DFT results

We ran r2SCAN+rVV10 on SnSi<sub>4</sub>C<sub>3</sub>Ge<sub>2</sub> (No. 160) and found that its electronic density of states near the Fermi level (within about 0.2 eV) is 0.138 states/eV per atom.
We ran DFT (r2SCAN) on Ni2Ge (Pnma) (-3% biaxial strain in the (100) plane) and found that its electronic density of states near the Fermi level (within about 0.4 eV) is 0.406 states/eV per atom.
We ran SevenNet-0 (machine-learned potential) on ZrTi<sub>2</sub>MoSi<sub>8</sub> (No. 21) (uniaxial strain ε = -2.4% along [001]) and found that its average volume per atom is 15 Å3/atom.
When trigonal Se (P3221) (-2.25% uniaxial strain along [11-20], other dimensions held) is calculated with r2SCAN+rVV10, the calculated direct gap E<sub>g</sub>,dir is 1.135 eV. When unstrained Se (P3221) is measured, the smallest direct gap is 1.95 eV (at an unstated temperature).
We ran DFT-PBEsol on brannerite-type MnV<sub>2</sub>O<sub>6</sub> (No. 12) ((010) plane strained biaxially by -1%) and found that its largest atomic spin magnetic moment is 4.110 μB, its strain energy is 1.190 meV atom⁻¹ and its direction-averaged in-plane stress σ<sub>ip</sub> (positive for tension) is -1.541 GPa.
When ZrNb<sub>3</sub>Mo<sub>2</sub>N<sub>6</sub> (No. 156) is calculated with PET-OMAD-S (machine-learned potential), the formation energy is -1.0 eV/atom.
When Y<sub>2</sub>AlBN<sub>4</sub> (No. 8) (P = 5 GPa) is calculated with DFT (r2SCAN), the a is 10.92 Å, the unit cell dimension b is 3.352 Å, the c-axis lattice parameter is 6.159 Å, the volumetric mass density is 4.476 g cm⁻³, the mean nearest-neighbour distance is 1.769 Å and the shortest bond length from Y to its first coordination sphere is 2.151 Å.
We ran DFT-PBEsol on ZrWO<sub>5</sub> (No. 107) and found that its electron effective mass is 0.43 m₀.
When a sheet of WSe2 is calculated with rev-vdW-DF2, the ionisation energy is 5.2 eV.
When Al4As3Sb (R3m) (-2% biaxial strain in the (0001) plane) is calculated with GFN1-xTB (tight binding) (remark: without LO-TO splitting), the highest optical phonon frequency at Γ is 417 1/cm.
When RbLiAu2 (P4/mmm) is calculated with DFT (r2SCAN) (remark: doubtful), the average v<sub>F</sub> is 6.345 10⁵ m/s.
We ran DFT-PBE on Fe<sub>2</sub>CoPd (No. 10) and found that its a is 4.517 Å, its unit cell dimension b is 2.626 Å, its c-axis lattice parameter is 4.544 Å, its volumetric mass density is 9.061 g cm⁻³, its mean nearest-neighbour distance is 2.612 Å and its conventional unit cell angle β is 109.6 deg.